DFT results

At the DFT (PBEsol) level, Ga₂Ge₂O₇ (Fd3̄m) shows an electron effective mass of 0.16 m_e.
At the DFT (PBEsol) level, ordered Na₀.₅Li₀.₅S (P3m1) (+1.5% biaxial strain in the (0001) plane) shows a calculated smallest direct gap of 1.195 eV.
At the DFT-LDA level, TaWSSe₃ (P3m1) shows an electronic density of states near the Fermi level (within about 0.2 eV) of 0.438 states/eV per atom.
According to MACE-MPA-0 (machine-learned potential), Fe₄Co₃Pd (P4/mmm) has a mean atomic volume of 12.3 Å^3/atom.
According to HSE06@PBE, Zn₃S₂Se (P3m1) (-1.2% biaxial strain in the (11-20) plane) has a calculated energy band gap of 2.48 eV.
At the DFT (PBE) level, HfGeSi4N8 (I-4) (+1.5% uniaxial strain along [001]) (remark: doubtful) shows a hole effective mass (harmonic mean over directions) of 2.124 m_e.
At the DFT (PBE) level, MnPdNiGe (F4̄3m) shows an E_form of -0.23 eV per atom.
At the PET-MAD-S 1.6 (machine-learned potential) level, SnSi₆C₇ (R3m) shows a mean atomic volume of 11.2 Å^3/atom.
At the HSE06@PBE level, InGa₂AlP₄ (Pm) shows a calculated smallest direct gap of 2.234 eV.
According to DFT-LDA, Ag₂H₂OSe (Pm) (+4.5% shear strain between [010] and [100]) (remark: doubtful: the gap is so narrow that the bands may be crossed or inverted) has a calculated energy band gap of 0.10 eV.
At the MACE-MPA-0 (machine-learned potential) level, Fe₃Co₅ (Pm) (remark: doubtful) shows an E_form of 0.02 eV per atom.
When NiFe (alloy, Fm-3m) is measured, the ordered moment is 2.6 μB (for Fe, neutron diffuse scattering). At the DFT (PBEsol) level, L10 NiFe (started as Cmmm) shows an electronic density of states near the Fermi level (within about 0.2 eV) of 0.631 states/eV per atom, an average Fermi velocity of 4.585 10⁵ m/s, a spin polarization near EF of -29.99 %, a largest single-site spin moment (m_max) of 2.517 Bohr magnetons and a relative energy vs. the P6̄m2 polymorph of -68.27 meV atom⁻¹.
At the DFT (PBE) level, Ca₂CuSbO₄ (P4/mmm) (at 5 GPa) shows a volumetric change of -5.371 %.
At the r2SCAN meta-GGA level, an atomically thin sheet of MgP₂SnS₆ (+1.6% biaxial strain in its plane) shows a hole effective mass (harmonic mean over directions) of 0.832 m_e, an energy relative to the unstrained structure of 3.868 meV atom⁻¹ and a mean in-plane 2D stress (positive = tensile) of 1.131 N/m.
According to DFT (PBEsol), Sr2ZrTiO6 (P4/mmm) has an a of 5.661 Å, a lattice constant c of 4.035 Å, a mass density of 5.270 g/cc, an avg. NN distance rNN of 2.142 Å and a d_min(Ti–any atom) of 1.942 Å.
According to SevenNet-0 (machine-learned potential), MgNiO2 (P3m1) has a mean atomic volume of 9.5 Å^3/atom.
At the PET-MAD-S 1.6 (machine-learned potential) level, Ba₂Bi (I4/mmm) shows a mean atomic volume of 44.6 Å^3/atom.
According to GW (G0W0 from PBE), ordered Sc₀.₅In₀.₅N (P3m1) has a calculated energy band gap of 2.12 eV.
At the DFT (PBEsol) level, In₅NAs₄ (R3m) shows an E_form of -0.02 eV per atom.
At the DFT (PBE) level, VTaWC₃ (P3m1) shows an electronic density of states at the Fermi level N(EF) of 0.475 states/eV per atom.
At the DFT (PBE) level, Cu4Zn4AsP3 (P-43m) (+3% biaxial strain in the (001) plane) shows an electronic density of states near the Fermi level (within about 0.4 eV) of 0.110 states/eV per atom and an average of the two in-plane principal stresses (tension taken as positive) of 2.509 GPa.
At the DFT-LDA level, ScNbMnCo (P4mm) (on the lattice of ScVMnCo) shows an average Fermi velocity of 2.818 10⁵ m/s.
According to DFT (PBE), Cd2SnGeO6 (R3) (+0.5% biaxial strain in the (0001) plane) has a lattice strain perpendicular to the (0001) planes of -0.493 %.
In experiments on InSe (γ, R3m), the bulk modulus is 24 GPa (single crystal, single-crystal XRD). According to r2SCAN+rVV10, β-indium monoselenide (P6₃/mmc) has a bulk modulus B of 28 GPa.